First-principles data

alpha-trisilicon tetranitride, Al-for-Si substitution (AlSi) (site 2 of 2), 1 out of 12 by PBEsol -> lattice constant a 7.855 Å, lattice constant c 5.627 Å, mean distance from the doped site to its 4 nearest neighbours 1.836 Å, change in volume per atom 1.700 %
Sn$_3$Ge$_3$N$_8$ (Pm), C-for-N substitution (CN) (site 1 of 8), with 6.25% carbon by PBEsol -> lattice constant a 8.343 Å, lattice constant b 3.234 Å, lattice constant c 8.517 Å, mean distance from the doped site to its 3 nearest neighbours 2.027 Å, change in volume per atom 1.557 %
SnBiSbTe$_4$ (R3m), 2D form, thickness 1 layer by r2SCAN+rVV10 (remark: doubtful: it includes the strain energy of another functional's geometry) -> formation energy -0.19 eV per atom
SiO$_2$ (silicon(IV) oxide) (C2), N-for-O substitution (NO) (site 5 of 5), with 6.25% nitrogen by PBE -> net spin moment of the cell 1 μB, largest spin moment on one atom 0.283 μB
Zr$_4$C$_3$N (Pm$\bar{3}$m) by r2SCAN -> shear modulus (Hill average) 184.6 GPa, Young's modulus (Hill average) 441.0 GPa, energy of mixing from ZrN and ZrC in the Fm-3m structure -46.02 meV/atom, Poisson's ratio (Hill average) 0.195, longitudinal speed of sound in a polycrystal 8.509 km/s, transverse speed of sound in a polycrystal 5.240 km/s
Y$_2$BNBr$_2$, O-for-N substitution (ON) in a sheet, 1 out of 4 by PBE -> work function 4.47 eV
KNa$_3$Te$_2$O$_6$ (P$\bar{3}$) by SCAN -> volume 16.0 Å³ per atom
PbCdPF (P4/nmm), neutral Pb-on-P antisite, 32-atom cell by r2SCAN+rVV10 -> mean outward shift of the defect site's first shell of neighbours 0.047 Å, largest shift of a host atom 0.129 Å
Hf$_2$TiVO$_8$ (Cmm2) by PBEsol (remark: doubtful) -> density of states within about 0.4 eV of the Fermi level 0.280 states/eV per atom, spin polarisation near the Fermi level 96.73 %
AuAg3 (R-3m), (11-20) surface, 8.6 Å film by PBEsol -> surface energy 1.18 J/m²
HfZrTi$_2$O$_8$ (C222) by PBEsol -> highest zone-centre vibration of the computed cell 843.2 cm⁻¹
SiGe$_5$N$_8$ (R$\bar{3}$m) by MACE-MPA-0 (machine-learned potential) -> formation energy -0.16 eV per atom
NiAg2Al5 (Pmm2) by PBEsol -> density of states within about 0.2 eV of the Fermi level 0.359 states/eV per atom, shear modulus (Hill average) 23.44 GPa, Young's modulus (Hill average) 65.48 GPa
CuInSe$_2$ (copper indium selenide) (P$\bar{4}$m2), neutral interstitial Cu (Cu$_{\mathrm{i}}$), 32-atom supercell by r2SCAN -> largest shift of a host atom 0.199 Å
Sb$_2$SSeI$_2$ (Pmn2$_1$), Mg-for-Sb substitution (MgSb) (3-fold site), 1 out of 8 by PBE+D3(BJ) -> lattice constant a 4.013 Å, lattice constant b 8.671 Å, lattice constant c 10.26 Å, mean distance from the doped site to its 3 nearest neighbours 2.593 Å, change in volume per atom -0.337 %
ZnAl$_2$O$_4$ (zinc aluminate) (I4$_1$/amd) by PBE -> lattice constant a 5.783 Å, lattice constant c 8.176 Å
ZrNi, (001)-oriented film, about 8 Å thick, with platinum in place of the outermost nickel by revPBE+SOC -> density of states within about 0.2 eV of the Fermi level 0.894 states/eV per atom
(10$\bar{1}$0) 6H-zinc monosulfide surface, film 4.3 angstroms in thickness by MACE-MPA-0 (machine-learned potential) -> surface energy 0.72 J/m²
(10$\bar{1}$0) Li$_3$Al$_2$GaO$_6$ surface (P31m), film 9.3 angstroms in thickness by r2SCAN -> electron affinity 3.61 eV
(0 0 1) TaNb$_2$C$_3$ surface (I4/mmm), film 20.2 angstroms in thickness by PBE -> surface energy 1.45 J/m²
spinel magnesium orthogermanate, neutral Ge vacancy (VGe), 28-atom supercell by PBEsol (remark: doubtful: the cell, or its vacuum, may be too small for this result) -> computed widest gap near the Fermi level 1.900 eV; vs measured: Mg2GeO4 (spinel, Fd-3m): optical gap = 5.1 eV (film, spectroscopic ellipsometry)
(0 1 0) GeSiN$_2$O surface (Cm), film 9.0 angstroms in thickness by PBE -> ionization energy 6.57 eV
CsKHCl (P4mm), Se-for-Cl substitution (SeCl), 1 out of 8 by PBEsol -> lattice constant a 4.369 Å, lattice constant c 6.827 Å, mean distance from the doped site to its 6 nearest neighbours 3.231 Å, change in volume per atom 0.075 %
delta-titanium(III) nitride by PBEsol -> volume 9.3 Å³ per atom; vs measured: volume = 9.49 Å³/atom (diffraction)
NbWAlC (P6$_3$mc), neutral W vacancy (VW), 32-atom supercell by PBEsol -> density of states within about 0.4 eV of the Fermi level 0.364 states/eV per atom
Ti2HfCN2 (I4/mmm), (110) surface, 8.9 Å film by PBE -> mean distance to the nearest neighbour 2.090 Å, distance between the film's outermost nuclei 6.828 Å, shortest distance between two atoms 1.976 Å
WMoSi4 (C2/m), (100) surface, 11.7 Å film by MACE-MPA-0 (machine-learned potential) -> surface energy 2.24 J/m²
(1 1 0) GeSiO$_4$ surface (C222$_1$), film 5.1 angstroms in thickness by vdW-DF-cx (remark: doubtful: it includes the strain energy of another functional's geometry) -> surface energy 0.64 J/m²
WSSe (Cm), 2D form, thickness 1 layer by PBE -> computed band gap 1.69 eV; vs measured: WSSe (P3m1): optical gap = 1.84 eV (film, 1 layer, photoluminescence band centre)
K4ZnP2 (R-3m) by PBE -> computed widest gap near the Fermi level 1.084 eV, computed gap between filled and empty levels 1.084 eV
SrMg$_2$Bi$_2$ (P$\bar{3}$m1), neutral interstitial Mg (Mg$_{\mathrm{i}}$), 30-atom supercell by r2SCAN (remark: doubtful) -> net spin moment of the cell 0.000 μB
SnSiS$_2$Te$_2$ (Pm) by PBE+D3(BJ) -> density of states within about 0.2 eV of the Fermi level 0.362 states/eV per atom